First-principles data

Q: What does TM give for ordered Zr₀.₅Hf₀.₅Ru (space group Fm-3m)?
A: The ΔEf is -0.74 eV per atom.

Q: What does rVV10 give for GeSe (space group R-3m) (fixed GeTe cell) (remark: doubtful: the gap is so narrow that the bands may be crossed or inverted)?
A: The computed Eg is 0.04 eV.
Measurements on unstrained GeSe (Pnma) find a band gap of 1.0 eV (single crystal, optical absorption).